Computed values

At the PBEsol level, NdOCl (#67) shows a density ρ of 6.155 g/cm3, a mean NN distance of 2.562 Å, an a-axis lattice constant of 5.576 Å, a lattice parameter b of 5.605 Å, a c of 6.757 Å and a ⟨d_NN⟩ (Cl site, 18-fold coordination) of 3.381 Å.
According to vdW-DF2, scandium tantalum oxide (ScTaO4) (#119) (remark: doubtful) has an effective mass of electrons of 0.51 m_e.
At the r2SCAN+rVV10 level, VRe4 (Fmmm) shows a density of states N(E) averaged over approximately E_F ± 0.2 eV of 0.854 states/eV per atom.
According to WC, AlBP2 (#156) has an average volume per atom of 15.8 Å^3/atom.
According to PBE+U, RbAgVO3 (Cmcm) has an enthalpy of formation of -1.81 eV atom⁻¹.
According to PBE, CoPd2Si6 (Immm) (remark: doubtful: it includes the strain energy of another functional's geometry) has an enthalpy of formation of -0.29 eV atom⁻¹.
According to GFN1-xTB (tight binding), InGa4BN6 (#8) has a wavenumber of the lowest-lying optical phonon at the Brillouin zone centre (negative if imaginary) of -390.9 cm^-1.
According to PBEsol, Sn2Ge5Si (Ama2) has a density ρ of 5.175 g/cm3, a mean NN distance of 2.480 Å, an a-axis lattice constant of 8.305 Å, a lattice parameter b of 8.317 Å and a c of 11.68 Å.
According to LDA, ZrSn2GeSi2N8 (#6) (-3% uniaxial strain along [001]) has an average volume per atom of 13.4 Å^3/atom.
At the rigid-ion Morse (force field) level, tetragonal BaTiO3 (P4mm) (-0.8% uniaxial strain along [001]) (remark: doubtful) shows an average volume per atom of 12.8 Å^3/atom. In the lab, unstrained BaTiO3 (P4mm) shows a volume of 12.81 Å³/atom (298 K, diffraction).
According to GFN1-xTB (tight binding), tungsten cobalt nickel silicide (WCo2Ni2Si7) (#160) (-1% biaxial strain in the (0001) plane) (remark: doubtful: it relaxed to a cell whose proportions differ from the given one's by over 8%) has an average volume per atom of 15.3 Å^3/atom.
At the PBE level, barium strontium hafnium oxide (BaSrHf2O6) (#123) (at 5 GPa) shows a relative change in volume ΔV/V_0 of -2.930 %.
At the r2SCAN level, magnesium manganese selenide (Mg2MnSe3) (#12) shows a net magnetic moment μ of 0.00 μ_B/atom.
At the PBEsol level, HfZr2O6 (C2) (+2.4% uniaxial strain along [100]) shows an average volume per atom of 25.0 Å^3/atom.
According to PET-OMAD-S+D3(BJ) (machine-learned potential), Sb2Te3 (#166) (+1.5% uniaxial strain along [11-20], other dimensions held) has a wavenumber of the lowest-lying optical phonon at the Brillouin zone centre (negative if imaginary) of 55.44 cm^-1.
At the Tersoff (force field) level, SiGe (#156) shows a C44 of 51.35 GPa, a Hill-averaged Poisson ratio of 0.232, an empirically predicted hardness H_V of 8.521 GPa, a longitudinal sound speed in the polycrystalline material of 6.410 km s⁻¹, an isotropic aggregate V_S of 3.789 km s⁻¹ and an elastic-constant Debye temperature T_D of 451.0 K.
At the RPBE level, intermetallic CoCu3 (#47) (remark: doubtful: it includes the strain energy of another functional's geometry) shows an enthalpy of formation of 0.18 eV atom⁻¹.
According to HSE03, indium selenide (In4Se3) (#58) (+2.4% biaxial strain in the (001) plane) (remark: doubtful: the step to a band edge, which was taken from another method's bands, may not hold here) has a calculated minimum vertical band gap of 0.384 eV. As measured, unstrained In4Se3 (orthorhombic, Pnnm) has a band gap of 0.64 eV (direct).
At the rev-vdW-DF2 level, AlBNSb (#8) shows a density of states N(E) averaged over approximately E_F ± 0.2 eV of 0.306 states/eV per atom.
At the PBEsol level, monoclinic ZrO2 (P21/c) (+3% biaxial strain in the (001) plane) (remark: doubtful) shows a directionally averaged hole effective mass (harmonic mean) of 2.613 m_e.
According to rev-vdW-DF2, tungsten molybdenum telluride (WMo3Te8) (#44) (+1.5% shear strain between [001] and [010]) has a directionally averaged hole effective mass (harmonic mean) of 1.502 m_e, a strain energy E_s of 0.372 meV per atom and a shear stress σ_s of 0.318 GPa.
At the PBEsol level, AlB2-type YB2 (P6/mmm) (-3% uniaxial strain along [11-20]) shows a density of states N(E) averaged over approximately E_F ± 0.2 eV of 0.354 states/eV per atom, an average v_F of 5.855 10⁵ m/s, a strain energy E_s of 12.95 meV per atom and a tension-positive uniaxial stress of -11.63 GPa.
At the rVV10 level, 1T-TiSSe shows a density ρ of 4.172 g/cm3, a mean NN distance of 2.486 Å, an a-axis lattice constant of 3.506 Å, a c of 5.941 Å and a ⟨d_NN⟩ (Ti site, 6-fold coordination) of 2.514 Å.
At the PBE level, an atomically thin sheet of NbSSe (remark: doubtful) shows a work function Φ of 5.87 eV.
At the MACE-MPA-0 (machine-learned potential) level, RuIrGeSi (#99) shows an enthalpy of formation of -0.32 eV atom⁻¹.
At the PBE level, potassium nickel fluoride (K2NiF4) (#139) (+1.5% shear strain between [100] and [001]) shows a mean NN distance of 2.212 Å, a minimum distance from Ni to its nearest neighbors of 2.024 Å and a longest center-to-vertex distance in the Ni coordination polyhedron of 2.033 Å.
According to LAK, indium sulfide (InS) (#194) has a density of states N(E) averaged over approximately E_F ± 0.2 eV of 0.324 states/eV per atom and an average v_F of 6.702 10⁵ m/s.
According to PET-MAD-S 1.6 (machine-learned potential), SiC (P-6m2) has an E − E_WZ of 1402 meV per atom.
According to r2SCAN+D3(BJ), zirconium tantalum tin selenide (ZrTaSnSe6) (#156) (+0.5% uniaxial strain along [11-20]) has an a-axis lattice constant of 3.704 Å, a c of 18.59 Å, a density ρ of 6.483 g/cm3, a mean NN distance of 2.661 Å, a minimum distance from Ta to its nearest neighbors of 2.633 Å and a longest center-to-vertex distance in the Ta coordination polyhedron of 2.637 Å.
According to optB88-vdW, TiSn2S3Se3 (Cm) has a calculated band gap of 0.00 eV.
According to LDA, platinum germanide (Pt2Ge) (#194) (at 20 GPa) has an average volume per atom of 13.9 Å^3/atom.
At the PBEsol level, indium gallium nitride (In4GaN5) (#44) shows a calculated band gap of 0.00 eV. Experimentally, Ga0.2In0.8N (alloy, P63mc) has a band gap of 0.98 eV (film, 10 K, photoluminescence).